Simulation summary

According to MACE-MPA-0 (machine-learned potential), orthorhombic Ti2Cr2CN3 in Cmm2 (+1% uniaxial strain along [001]) has an energy relative to the unstrained cell of 0.778 meV/atom and a uniaxial stress, positive in tension of 2.728 GPa.
According to LDA (VWN), Cd4La3GdPd8 in R-3m has a density of states within about 0.4 eV of the Fermi level of 0.566 states/eV per atom, a spin polarisation near the Fermi level of -15.07 % and a largest spin moment on one atom of 6.945 μB.
At the DFT-LDA level, trigonal Pb3F4Br2 in P-3m1 shows a theoretical smallest direct gap of 3.370 eV.
At the rev-vdW-DF2 level, monoclinic Ir5Co in C2/m (spins parallel) shows a theoretical band gap of 0.00 eV.
At the MACE-MPA-0 (machine-learned potential) level, tetragonal Gd2NiAl4Si2 in I4/mmm shows a volume of 18.4 Å³/atom.
Experiment gives unstrained CaO (Fm-3m) a volume of 13.92 Å³/atom (298 K, diffraction). At the PET-OMAD-S (machine-learned potential) level, rocksalt CaO in Fm-3m (-2.4% uniaxial strain along [110]) shows a volume of 13.3 Å³/atom.
According to HSE06 hybrid DFT, a two-dimensional (2D) nanosheet of C3NH5Br (remark: doubtful: two programs disagree under PBEsol) has a mean electron mass of 7.09 m_e.
According to GGA-PBEsol, triclinic CdS2O7 in P-1 has a mean electron mass of 0.61 m_e.